First-principles data

In experiments on unstrained YNi2B2C (I4/mmm), the band gap is 0 eV (a metal, no gap). Calculations on yttrium nickel borocarbide [I4/mmm] (-1% uniaxial strain along [001]) with DFT-PBE yield a calculated energy band gap of 0.00 eV.
Calculations on TiWHf2O8 [C2/m] (-0.8% biaxial strain in the (010) plane) with SCAN yield a calculated energy band gap of 0.00 eV.